DFT results

Ga2Fe3Mn3 (No. 12), +1.6% isotropic strain within the (010) plane
functional: PBEsol
unit cell dimension a: 7.984 Å
lattice parameter b: 3.533 Å
length of lattice vector c: 7.501 Å
calculated density: 8.407 g/cm³
average nearest-neighbour interatomic distance: 2.480 Å
minimum distance from Fe to its nearest neighbors: 2.482 Å

Hf2ZrTiO8 (Pm), +4.5% biaxial strain in the (010) plane
functional: PBEsol
remark: doubtful
effective mass of electrons: 4.55 m_0

Ni2RbCs2F7 (No. 139)
functional: r²SCAN
net magnetic moment μ: 0.00 Bohr magnetons per atom

cubic perovskite SnPbO3
functional: SevenNet-l3i5 (machine-learned potential)
volume per atom: 14.0 Å³/atom
observed: SnPbO3 (Fd-3m): volume = 15.39 Å³/atom (diffraction)

calcite-type GaBO3 (R-3c)
functional: HSE06@PBE
calculated E_g^dir: 6.046 eV

Li2VNbO6 (P4/m)
functional: SevenNet-l3i5 (machine-learned potential)
second-order elastic constant C44: 63.11 GPa

SnCdCu2O4 (No. 12), -1% isotropic strain within the (001) plane
functional: PBEsol
calculated E_g^dir: 0.525 eV

brookite TiO2 (Pbca), +1.6% biaxial strain in the (010) plane
functional: PBEsol
unit cell dimension a: 5.208 Å
lattice parameter b: 9.009 Å
length of lattice vector c: 5.531 Å
calculated density: 4.089 g/cm³
average nearest-neighbour interatomic distance: 1.884 Å
minimum distance from O to its nearest neighbors: 1.865 Å
observed: TiO2 (Pbca): a = 5.145, b = 9.184, c = 5.447 Å (diffraction, on the paper's own axes); unstrained TiO2 (brookite, Pbca): density = 4.14 g/cm³ (printed as specific gravity)